Compound  Symmetry  System  experiment  Theory  Remark  Result
AgCrS2  R3m  +1% uniaxial strain along [0001]  unstrained AgCrS2 (R3m): volume 18.11 Å³/atom (diffraction)  PET-OMat-S (machine-learned potential)  -  mean atomic volume 18.6 A^3/atom
InGaO₃  R32  -  InGaO3 (P63/mmc): volume 11.42 Å³/atom (diffraction)  SevenNet-0 (machine-learned potential)  -  mean atomic volume 11.6 A^3/atom
InAlN2  Pmc21  -  -  PET-OMAD-S+D3(BJ) (machine-learned potential)  -  mean atomic volume 12.5 A^3/atom
Co₂AgCu₂  R-3m  -  -  PBEsol  -  mean atomic volume 12.1 A^3/atom
Ca₃GeS  Imma  -  -  r2SCAN  -  longest Ca bond length in the first coordination shell 2.921 angstrom
Sb₂Te₃  -  nanosheet, -1.5% biaxial strain in its plane  -  PBE+D3(BJ)  -  ionization potential 4.69 eV
NbMo₂ReS₈  Imm2  -1.5% biaxial strain in the (010) plane  -  PBE+D3(BJ)  -  longest S bond length in the first coordination shell 2.436 angstrom; strain perpendicular to the (010) plane 0.525 %
Zn₃Sc₂O₆  R3m  -  -  SevenNet-l3i5 (machine-learned potential)  -  C44 43.94 GPa; Voigt-Reuss-Hill Poisson ratio ν_VRH 0.341; polycrystalline P-wave velocity 6.747 km/s; shear sound speed (polycrystalline) 3.316 km/s; Debye temperature derived from elastic moduli 476.5 K
bcc Fe  Im-3m  -  volume 11.64 Å³/atom (10 K, diffraction)  SevenNet-l3i5 (machine-learned potential)  -  mean atomic volume 11.5 A^3/atom
ZnGaPS  R3m  -0.5% biaxial strain in the (0001) plane  -  PBEsol  -  strain-induced change in total energy 0.660 meV/atom; average in-plane stress (σ_xx + σ_yy)/2 (tensile > 0) -0.906 GPa
Cd₃HgS₃Se  Pm  +1.5% uniaxial strain along [001]  -  PBEsol  -  reciprocal of the direction-averaged inverse hole effective mass 0.134 mₑ; strain-induced change in total energy 0.776 meV/atom; σ (uniaxial, tension positive) 0.712 GPa
MnAs₂O₆  P-31m  -  -  PBE  -  mean atomic volume 10.9 A^3/atom
VTa2NbC4  Pmm2  -2.25% uniaxial strain along [100]  -  PBEsol  -  mean atomic volume 10.4 A^3/atom
anatase TiO2  I41/amd  +2.4% biaxial strain in the (001) plane  -  MACE-MPA-0 (machine-learned potential)  -  strain-induced change in total energy 11.03 meV/atom; average in-plane stress (σ_xx + σ_yy)/2 (tensile > 0) 6.269 GPa
V₆FeAu  Pm-3  -  -  SevenNet-l3i5 (machine-learned potential)  -  mean atomic volume 13.6 A^3/atom
Y₂ScAlO₆  P4/mmm  -  -  PBE  -  computed minimum direct band gap 2.425 eV
cubic BaMoO₃  -  -  -  TPSS  doubtful: the k-mesh, or the interpolation on it, may be too coarse  density of states within about 0.2 eV of the Fermi energy 0.371 states/eV per atom
NbVN2  Pmm2  -  -  PBEsol  -  density of states within about 0.2 eV of the Fermi energy 0.136 states/eV per atom
InAl3Sb4  Amm2  -  -  PBE  -  reciprocal of the direction-averaged inverse hole effective mass 0.110 mₑ
PdNi₇Ge₄Si₄  Pm  +1.6% uniaxial strain along [001]  -  PBEsol  -  mean atomic volume 12.9 A^3/atom
In₃GaTeSe₃  Pm  -2.25% biaxial strain in the (001) plane  -  PBE0@PBE  -  computed minimum direct band gap 2.006 eV
Ag2InSn  P3m1  +1% biaxial strain in the (0001) plane  -  PBEsol  -  unit-cell parameter a 3.292 angstrom; lattice parameter c 17.99 angstrom; crystallographic density D_x 8.835 g/cc; mean nearest-neighbour distance 2.891 angstrom; minimum first-shell distance around Sn 2.918 angstrom; longest Sn bond length in the first coordination shell 3.292 angstrom
FeCo₃  Cmmm  +0.75% uniaxial strain along [001]  -  PBEsol  -  mean atomic volume 10.7 A^3/atom
Y₆ScInN₈  R-3m  -  -  r2SCAN  -  computed minimum direct band gap 1.268 eV